orthorhombic KPrF4 (Pnma, No. 62) / r2SCAN shifted to the HSE06 gap / RI at 589 nm (along a): 1.52 / nb(589 nm): 1.53 / refractive index along the c axis at 589 nm: 1.53
tetragonal MgIn2CrF6 (I4/mmm, No. 139) / r2SCAN+U shifted to the HSE06 gap / ordinary refractive index at 589 nm: 1.88 / refractive index along the c axis at 589 nm: 1.92
Ni4Mo4O17(O2) (P1) / r2SCAN+U shifted to the HSE06 gap / RI (λ = 589 nm, close to the ac-plane normal): 1.96 / refractive index at 589 nm at 11° to the c axis: 1.99 / index of refraction at 19° to the a-axis for a wavelength of 589 nm: 2.11
C2H8NO5P (P21/c) / r2SCAN+rVV10 shifted to the HSE06 gap / refractive index at 589 nm at 15° to the c axis: 1.50 / nb(589 nm): 1.59 / index of refraction at 26° to the a-axis for a wavelength of 589 nm: 1.61
CaScMo2O8 (I-4) / r2SCAN+U shifted to the HSE06 gap / ordinary refractive index at 589 nm: 2.23 / refractive index along the c axis at 589 nm: 1.93
rhombohedral FrLuSe2 (R-3m, No. 166) / r2SCAN+rVV10 shifted to the HSE06 gap / ordinary refractive index at 589 nm: 2.51 / refractive index along the c axis at 589 nm: 2.47
monoclinic Rb2PaS3 (C2/m, No. 12) / r2SCAN+rVV10 shifted to the HSE06 gap / refractive index n for 589 nm light polarised normal to (001): 2.05 / nb(589 nm): 2.12 / RI at 589 nm (along a): 2.13
monoclinic GdCl2F (C2/c, No. 15) / r2SCAN shifted to the HSE06 gap / nb(589 nm): 1.74 / refractive index at 589 nm at 11° to the c axis: 1.76 / index of refraction at 31° to the a-axis for a wavelength of 589 nm: 1.80
Na5RuO5 (C2/m) / r2SCAN shifted to the HSE06 gap / n(589 nm) nearly ⊥ bc: 2.27 / refractive index at 589 nm at 5° to the c axis: 2.31 / nb(589 nm): 2.61
h-BN (P63/mmc) / r2SCAN+rVV10 shifted to the HSE06 gap / ordinary refractive index at 589 nm: 2.09 / refractive index along the c axis at 589 nm: 1.71; vs experimental value: refractive index = 2.2 (hexagonal, in the basal plane, nominally at 540-590 nm), refractive index = 1.5364 (single crystal, at 589 nm, along c, imaging spectroscopic ellipsometry)
Cs2NaLiTe2 (Ibam) / r2SCAN+rVV10 shifted to the HSE06 gap / RI at 589 nm (along a): 2.22 / nb(589 nm): 2.21 / refractive index along the c axis at 589 nm: 2.22
Na2Ni(SeO3)2 (P-3) / r2SCAN+U shifted to the HSE06 gap / ordinary refractive index at 589 nm: 1.89 / refractive index along the c axis at 589 nm: 1.72
monoclinic Ca3BiP (C2/c, No. 15) / r2SCAN shifted to the HSE06 gap + spin-orbit coupling / nb(589 nm): 3.91 / index of refraction at 35° to the a-axis for a wavelength of 589 nm: 3.95 / refractive index at 589 nm at 54° to the c axis: 4.17
tetragonal CaAg2GeS4 (I-42m, No. 121) / r2SCAN shifted to the HSE06 gap / ordinary refractive index at 589 nm: 2.75 / refractive index along the c axis at 589 nm: 2.46
monoclinic Li2Ca3PuO6 (C2/m, No. 12) / r2SCAN shifted to the HSE06 gap / nb(589 nm): 1.84 / index of refraction at 4° to the a-axis for a wavelength of 589 nm: 1.86 / n (λ = 589 nm, E nearly ⊥ ab): 1.91
CuCoMnO4 (P4122) / r2SCAN+U shifted to the HSE06 gap / ordinary refractive index at 589 nm: 1.97 / refractive index along the c axis at 589 nm: 1.73
monoclinic Tl2ZnBr3Cl (P21/m, No. 11) / r2SCAN shifted to the HSE06 gap + spin-orbit coupling / nb(589 nm): 2.11 / n(589 nm) nearly ⊥ bc: 2.12 / refractive index at 589 nm at 4° to the c axis: 2.21
trigonal CsCdAsCl6 (P312, No. 149) / r2SCAN+rVV10 shifted to the HSE06 gap / ordinary refractive index at 589 nm: 1.92 / refractive index along the c axis at 589 nm: 1.90
monoclinic Li2ZnGeSe4 (Pc, No. 7) / r2SCAN shifted to the HSE06 gap / refractive index n for 589 nm light polarised normal to (001): 2.45 / RI at 589 nm (along a): 2.49 / nb(589 nm): 2.50
monoclinic CsRbGeO3 (C2/m, No. 12) / r2SCAN shifted to the HSE06 gap / nb(589 nm): 1.65 / refractive index at 589 nm at 49° to the c axis: 1.70 / index of refraction at 11° to the a-axis for a wavelength of 589 nm: 1.71
tetragonal LiZnNiF6 (P42nm, No. 102) / r2SCAN+U shifted to the HSE06 gap / ordinary refractive index at 589 nm: 1.82 / refractive index along the c axis at 589 nm: 1.69
trigonal CaMg2RuH8 (P-3m1, No. 164) / r2SCAN shifted to the HSE06 gap / ordinary refractive index at 589 nm: 2.13 / refractive index along the c axis at 589 nm: 2.11
monoclinic Pu2O5 (C2/c, No. 15) / r2SCAN shifted to the HSE06 gap / refractive index at 589 nm at 14° to the c axis: 2.25 / index of refraction at 39° to the a-axis for a wavelength of 589 nm: 2.27 / nb(589 nm): 2.32
Ho3CuSiS7 (P63) / r2SCAN shifted to the HSE06 gap / ordinary refractive index at 589 nm: 2.74 / refractive index along the c axis at 589 nm: 2.65